Simulation summary

We ran SevenNet-0 (machine-learned potential) on LaBiO2Te (P21/m, no. 11) and found that its mean atomic volume is 23.3 Å3/atom. When Mg12Zn2In3Ga (P-6, no. 174) is calculated with SevenNet-0 (machine-learned potential), the mean atomic volume is 21.7 Å3/atom. We ran r²SCAN on Rb4GaI5 (I4, no. 79) and found that its mean atomic volume is 48.3 Å3/atom. We ran HSE06 on Cs2BaZn2S4 (C2/m) and found that its mean atomic volume is 30.5 Å3/atom. When PtPd4Ag3Au (Imm2) is calculated with r²SCAN, the mean atomic volume is 16.0 Å3/atom. We ran PET-MAD-S 1.6 (machine-learned potential) on Ca6La3Al2GaN3 (C2/m) and found that its mean atomic volume is 24.2 Å3/atom. We ran HSE06 on CsMgP (P4/nmm, no. 129) and found that its mean atomic volume is 29.6 Å3/atom. As measured, Sr2Ta2O7 (Cmc21) has a volume of 13.84 Å³/atom (diffraction). When strontium pyrotantalate (Sr2Ta2O7) (C2/m, no. 12) is calculated with r²SCAN, the mean atomic volume is 17.8 Å3/atom. We ran r²SCAN on ordered LaAs0.5Sb0.5 (P63/mmc, no. 194) and found that its mean atomic volume is 33.0 Å3/atom. We ran PBEsol on Zr2N (I41/amd, no. 141) and found that its mean atomic volume is 16.0 Å3/atom. When HfTiZr4Ga4 (P4/m, no. 83) is calculated with PBEsol, the mean atomic volume is 18.8 Å3/atom. When CsRbV2N4 (F-43m, no. 216) is calculated with optB86b-vdW, the mean atomic volume is 17.9 Å3/atom. When Pt8Cu3AgGa4 (Immm, no. 71) is calculated with PBEsol, the mean atomic volume is 14.0 Å3/atom. We ran MACE-MPA-0 (machine-learned potential) on FeCo2B (Pnma, no. 62) and found that its mean atomic volume is 9.6 Å3/atom. When cesium tribromide (CsBr3) (R-3m, no. 166) is calculated with PET-MAD-S 1.6 (machine-learned potential), the mean atomic volume is 38.2 Å3/atom. When IrRhCoCu (P3m1, no. 156) is calculated with r²SCAN, the mean atomic volume is 12.9 Å3/atom. We ran optPBE-vdW on YLu2Sc3Pd6 (Immm, no. 71) and found that its mean atomic volume is 19.6 Å3/atom. In experiments on HfGeO4 (I41/a), the volume is 10.34 Å³/atom (diffraction). When HfGeO4 (P-421m) is calculated with PBEsol, the mean atomic volume is 10.9 Å3/atom. When Ir2MgAl (P4/mmm) is calculated with LDA, the mean atomic volume is 13.5 Å3/atom. We ran r²SCAN+SOC on RuInPb (Imma, no. 74) and found that its mean atomic volume is 22.5 Å3/atom. We ran MACE-MPA-0 (machine-learned potential) on BaPtIn3 (P4/nmm, no. 129) and found that its mean atomic volume is 27.7 Å3/atom. When SrO3 (Aea2) is calculated with SevenNet-0 (machine-learned potential) (remark: doubtful: it relaxed to a cell whose proportions differ from the given one's by over 8%), the mean atomic volume is 14.8 Å3/atom. We ran LDA on Rb2CaZn2Se4 (C2/m, no. 12) and found that its mean atomic volume is 26.1 Å3/atom. We ran GAM on Ba2CuAuO4 (P4/mmm, no. 123) and found that its mean atomic volume is 18.3 Å3/atom.